Formula	Symmetry	Case	Functional	Result	experiment
Sn3SiC4	P-43m	+0.8% biaxial strain in the (001) plane	LDA	ρ 6.347 g/cm³; ⟨dNN⟩ 2.009 angstrom; minimum first-shell coordination distance d_min of Sn 2.158 angstrom; maximum first-shell Sn–neighbour separation r_max 2.160 angstrom; strain perpendicular to the (001) plane -0.730 %	-
ZrV3Si2Ge2	Pm	-	PBEsol	ρ 6.310 g/cm³; ⟨dNN⟩ 2.475 angstrom; unit-cell parameter a 4.972 angstrom; unit-cell edge length b 3.650 angstrom; lattice parameter c 6.888 angstrom; β (conventional cell) 110.3 degrees	-
indium gallium scandium nitride In2Ga3ScN6	P3m1	-	PBEsol	ρ 5.949 g/cm³; ⟨dNN⟩ 1.990 angstrom; unit-cell parameter a 3.353 angstrom; lattice parameter c 16.28 angstrom; mean distance between the scandium site and the 4 closest atoms 2.063 angstrom	-
wurtzite gallium monophosphide	-	-	PBEsol	ρ 4.160 g/cm³; ⟨dNN⟩ 2.352 angstrom; unit-cell parameter a 3.833 angstrom; lattice parameter c 6.318 angstrom; mean distance between the phosphorus site and the 4 closest atoms 2.355 angstrom	GaP (P63mc): a = 3.839, c = 6.34 Å (nanostructure, powder X-ray diffraction); GaP (cubic -43m, F-43m): density 4130 kg/m³, or 4.13 g/cm³
Mn4SSeTe2	R3m	-	PBE	ρ 4.371 g/cm³; ⟨dNN⟩ 2.574 angstrom; unit-cell parameter a 4.260 angstrom; lattice parameter c 42.50 angstrom; mean distance between the manganese site and the 4 closest atoms 2.632 angstrom	-
strontium (Sr)	Im-3m	-	PBEsol	ρ 2.848 g/cm³; ⟨dNN⟩ 4.049 angstrom; unit-cell parameter a 4.675 angstrom; minimum Sr–neighbor distance d_min 4.049 angstrom	density 2.52 g/cm³ (γ, bcc, high-temperature phase, actual measurement temperature unclear), a = 4.85 Å (γ, bcc, high-temperature phase, stable above 813 K)
platinum cobalt nickel silicide PtCoNi2Si8	Cm	-	PBE	ρ 5.924 g/cm³; ⟨dNN⟩ 2.340 angstrom; unit-cell parameter a 12.92 angstrom; unit-cell edge length b 3.879 angstrom; lattice parameter c 6.762 angstrom; β (conventional cell) 99.53 degrees	-
MgCd2S2Se	P3m1	-	PBE	ρ 4.121 g/cm³; ⟨dNN⟩ 2.536 angstrom; unit-cell parameter a 4.213 angstrom; lattice parameter c 10.28 angstrom; mean distance between the cadmium site and the 4 closest atoms 2.590 angstrom	-
SrHCl	P4/nmm	-	PBE+D3(BJ)	ρ 3.584 g/cm³; ⟨dNN⟩ 2.667 angstrom; unit-cell parameter a 4.078 angstrom; lattice parameter c 6.912 angstrom; mean distance between the chlorine site and the 8 closest atoms 3.107 angstrom	density 3.48 g/cm³ (PbClF type, 298 K), a = 4.092, c = 6.947 Å (PbFCl type)
Al4P3As	Pm	-	PBEsol	ρ 2.713 g/cm³; ⟨dNN⟩ 2.380 angstrom; unit-cell parameter a 9.570 angstrom; unit-cell edge length b 3.909 angstrom; lattice parameter c 9.573 angstrom; β (conventional cell) 109.5 degrees	-
iron nickel arsenide Fe3NiAs4	Pm	-	PBEsol	ρ 8.350 g/cm³; ⟨dNN⟩ 2.302 angstrom; unit-cell parameter a 5.214 angstrom; unit-cell edge length b 3.434 angstrom; lattice parameter c 5.842 angstrom; β (conventional cell) 90.23 degrees	-
lutetium indium nitride Lu3InN4	C2/c	-	PBEsol	ρ 11.13 g/cm³; ⟨dNN⟩ 2.320 angstrom; unit-cell parameter a 11.46 angstrom; unit-cell edge length b 6.657 angstrom; lattice parameter c 5.765 angstrom; β (conventional cell) 109.3 degrees	-
gold (Au)	Im-3m	-	PBE	ρ 18.15 g/cm³; ⟨dNN⟩ 2.861 angstrom; unit-cell parameter a 3.303 angstrom; mean distance between the gold site and the 8 closest atoms 2.861 angstrom	Au (fc cubic, Fm-3m): density 19.3 g/cm³ (293 K)
magnesium bismuth selenide Mg4Bi2Se	P4/mmm	-	LDA	ρ 5.219 g/cm³; ⟨dNN⟩ 2.847 angstrom; unit-cell parameter a 5.768 angstrom; lattice parameter c 5.683 angstrom; mean distance between the bismuth site and the 6 closest atoms 2.870 angstrom	-
W2SeTe3	P-3m1	-	rev-vdW-DF2	ρ 9.493 g/cm³; ⟨dNN⟩ 2.677 angstrom; unit-cell parameter a 3.476 angstrom; lattice parameter c 27.73 angstrom	-
cubic cupric chromite	-	-	PBE	ρ 5.249 g/cm³; ⟨dNN⟩ 1.987 angstrom; unit-cell parameter a 8.368 angstrom; mean distance between the copper site and the 4 closest atoms 2.014 angstrom	a = 8.35 Å (spinel); CuCr2O4 (phase not stated): density 5.4 g/cm³ (tetragonal crystals)
RuSi2	Fm-3m	-	PBEsol	ρ 5.857 g/cm³; ⟨dNN⟩ 2.437 angstrom; unit-cell parameter a 5.629 angstrom; mean distance between the ruthenium site and the 8 closest atoms 2.437 angstrom	-
Au2HfS3	Cc	-	PBE	ρ 6.433 g/cm³; ⟨dNN⟩ 2.342 angstrom; unit-cell parameter a 7.297 angstrom; unit-cell edge length b 13.93 angstrom; lattice parameter c 6.874 angstrom; β (conventional cell) 98.93 degrees	-
Ga4N3P	Imm2	-	PBE+D3(BJ)	ρ 5.364 g/cm³; ⟨dNN⟩ 1.969 angstrom; unit-cell parameter a 3.482 angstrom; unit-cell edge length b 10.23 angstrom; lattice parameter c 6.118 angstrom; average first-shell bond length around the Ga site 1.987 angstrom	-
Pb2ZrNbO6	P4/mmm	-	PBE	ρ 8.145 g/cm³; ⟨dNN⟩ 2.223 angstrom; unit-cell parameter a 4.136 angstrom; lattice parameter c 8.278 angstrom; mean distance between the niobium site and the 6 closest atoms 2.050 angstrom	-
barium strontium palladium oxide BaSrPdO3	Imm2	-	PBEsol	ρ 6.526 g/cm³; ⟨dNN⟩ 2.204 angstrom; unit-cell parameter a 3.703 angstrom; unit-cell edge length b 4.015 angstrom; lattice parameter c 12.99 angstrom; mean distance between the palladium site and the 4 closest atoms 2.034 angstrom	-
magnesium zinc oxide MgZn3O4	Pmm2	-	PBE	ρ 4.788 g/cm³; ⟨dNN⟩ 1.994 angstrom; unit-cell parameter a 3.277 angstrom; unit-cell edge length b 6.537 angstrom; lattice parameter c 4.605 angstrom; mean distance between the oxygen site and the 4 closest atoms 2.001 angstrom	-
Nb-W-Mo compound NbW2Mo	C2/m	C2/m order with 67% unlike pairs	PBEsol	ρ 14.46 g/cm³; ⟨dNN⟩ 2.739 angstrom; unit-cell parameter a 5.492 angstrom; unit-cell edge length b 8.967 angstrom; lattice parameter c 5.510 angstrom; β (conventional cell) 109.6 degrees	-
Pb3C2Ge	I-4m2	-	PBEsol	ρ 8.814 g/cm³; ⟨dNN⟩ 2.395 angstrom; unit-cell parameter a 3.884 angstrom; lattice parameter c 17.94 angstrom; average first-shell bond length around the Pb site 2.334 angstrom	-
Cs2KSbI6	Fm-3m	-	r2SCAN	ρ 3.876 g/cm³; ⟨dNN⟩ 3.335 angstrom; unit-cell parameter a 12.67 angstrom; mean distance between the antimony site and the 6 closest atoms 3.008 angstrom	-
Ba2TiZrO6	P4/mmm	-	PBEsol	ρ 6.168 g/cm³; ⟨dNN⟩ 2.175 angstrom; unit-cell parameter a 4.106 angstrom; lattice parameter c 8.141 angstrom; mean distance between the zirconium site and the 6 closest atoms 2.079 angstrom	-
hafnium titanium carbide HfTiC2	Cmmm	-	PBE	ρ 8.548 g/cm³; ⟨dNN⟩ 2.185 angstrom; unit-cell parameter a 3.242 angstrom; unit-cell edge length b 4.999 angstrom; lattice parameter c 6.002 angstrom; mean distance between the carbon site and the 12 closest atoms 2.692 angstrom	-
Sc2CuGeN4	P-6m2	-	PBEsol	ρ 4.865 g/cm³; ⟨dNN⟩ 2.007 angstrom; unit-cell parameter a 3.395 angstrom; lattice parameter c 9.648 angstrom; mean distance between the germanium site and the 5 closest atoms 2.001 angstrom	-
indium aluminum phosphide In3AlP4	P3m1	-	PBE	ρ 4.122 g/cm³; ⟨dNN⟩ 2.499 angstrom; unit-cell parameter a 4.122 angstrom; lattice parameter c 13.56 angstrom; average first-shell bond length around the P site 2.527 angstrom	-
BaPTe3	P21/c	-	PBEsol	ρ 5.478 g/cm³; ⟨dNN⟩ 2.634 angstrom; unit-cell parameter a 7.805 angstrom; unit-cell edge length b 8.188 angstrom; lattice parameter c 12.78 angstrom; β (conventional cell) 125.1 degrees	-
TaNbSb2	P1	Cm order	PBEsol	ρ 10.39 g/cm³; ⟨dNN⟩ 2.772 angstrom	-
Ti4SSe6Te	P3m1	-	PBE+D3(BJ)	ρ 5.487 g/cm³; ⟨dNN⟩ 2.535 angstrom; unit-cell parameter a 3.489 angstrom; lattice parameter c 23.68 angstrom; mean distance between the titanium site and the 6 closest atoms 2.552 angstrom	-